DFT results

- Cs2BaV4O12 in P4/mmm: SevenNet-0 (machine-learned potential) lowest ω_opt(Γ) (< 0 if imaginary) 19.08 cm^-1
- tetragonal C1 Te2 Ti2 in I4/mmm: rVV10 formation energy -0.4 eV atom⁻¹
- wurtzite GaN in P63mc, +1% biaxial strain in the (0001) plane: PET-MAD-S 1.6 (machine-learned potential) (remark: without LO-TO splitting) top zone-centre optical mode 674 cm^-1; vs lab value: unstrained GaN (P63mc): highest zone-centre phonon = 692 cm⁻¹ (300 K, inelastic x-ray scattering)
- orthorhombic Al2 As1 Ga2 P3 in Amm2, -2.4% uniaxial strain along [010]: PBE (remark: doubtful) static εr 12
- orthorhombic Fe1 Mg3 O8 Si2 in Pmc2_1: PBEsol0 calculated VBM–CBM gap 4.3 eV
- tetragonal Mn-Fe-Ni compound MnFeNi6 in P4/mmm, +1.6% biaxial strain in the (001) plane, other dimensions held: MACE-MPA-0 (machine-learned potential) E_strain 7.818 meV per atom, mean in-plane stress (negative in compression) 6.626 GPa
- L21 MnFe2Si, +2% uniaxial strain along [111]: PBE near-Fermi-level density of states (DOS, window half-width ≈ 0.2 eV) 1.005 states/eV per atom, mean Fermi speed 1.311 10⁵ m/s, electron spin polarization in an energy window around EF 98.29 %, largest local magnetic moment (spin contribution) 2.444 Bohr magnetons
- orthorhombic gallium aluminum arsenide Ga3AlAs4 in Amm2, at 6 GPa: GFN1-xTB (tight binding) lowest ω_opt(Γ) (< 0 if imaginary) 27.70 cm^-1
- orthorhombic Ta-Nb-Ru compound TaNb2Ru9 in Cmmm, -0.8% biaxial strain in the (100) plane: PET-OMat-S (machine-learned potential) mean atomic volume 15 Å3/atom
- rhombohedral tantalum zirconium nitride Ta3Zr2N5 in R-3m: MACE-MPA-0 (machine-learned potential) bulk elastic modulus 308 GPa
- LuIn3 in Pm-3m: PW91 bulk elastic modulus 55 GPa
- PtPb in P63/mmc, +0.5% biaxial strain in the (10-10) plane: PET-MAD-S 1.6 (machine-learned potential) mean atomic volume 23 Å3/atom; vs lab value: unstrained PtPb (P63/mmc): volume = 21.49 Å³/atom (diffraction)
- tetragonal barium tantalum titanium oxide Ba3TaTi2O9 in P4/mmm: revPBE calculated VBM–CBM gap 0.0 eV
- hexagonal scandium bismuth aluminum oxide Sc2BiAlO6 in P-6m2: mBJ orientationally averaged effective hole mass (harmonic average) 0.867 m₀
- orthorhombic sodium lithium fluoride NaLi2F3 in Immm, at 4.5 GPa: PW91 calculated VBM–CBM gap 8.1 eV
- RhNiAl2 in P4/mmm, at 1.5 GPa: PBE calculated VBM–CBM gap 0.0 eV
- CdHgPF in P-6m2: PBE+D3(BJ) mass per unit volume 7.029 g/cc, ⟨dNN⟩ 2.491 Å, a-axis length 4.315 Å, lattice parameter c 5.319 Å, average distance from the P site to its 5 nearest neighbors 2.558 Å
- rhombohedral B2 Cd1 Hf1 O6 in R-3, +0.8% biaxial strain in the (0001) plane: PBEsol E_strain 1.112 meV per atom, mean in-plane stress (negative in compression) 2.245 GPa
- hexagonal Fe1 La2 P2 Se1 in P-6m2: MACE-MPA-0 (machine-learned potential) lowest ω_opt(Γ) (< 0 if imaginary) 28.74 cm^-1
- hexagonal cadmium zinc sulfide CdZnS2 in P-6m2, started as P-6m2: GLLB-SC calculated VBM–CBM gap 1.4 eV
- orthorhombic vanadium tungsten selenide VWSe4 in Cmmm: LDA near-Fermi-level density of states (DOS, window half-width ≈ 0.2 eV) 0.824 states/eV per atom, electron spin polarization in an energy window around EF 9.72 %, largest local magnetic moment (spin contribution) 0.308 Bohr magnetons
- KF in Fm-3m, -2% uniaxial strain along [001]: GW (G₀W₀@LDA) calculated VBM–CBM gap 10.2 eV; vs lab value: unstrained KF (rocksalt, Fm-3m): band gap = 10.7 eV
- rhombohedral Ge1 N2 Zn1 in R3m, +1.6% biaxial strain in the (0001) plane, other dimensions held: PET-OMAD-S (machine-learned potential) (remark: without LO-TO splitting) top zone-centre optical mode 742 cm^-1; vs lab value: unstrained Ge1 N2 Zn1 (Pna21): highest zone-centre phonon = 785.9 cm⁻¹ (single crystal, polarized micro-Raman)
- tetragonal Ti-W-Al compound TiWAl6 in P4/mmm: r²SCAN mean atomic volume 15 Å3/atom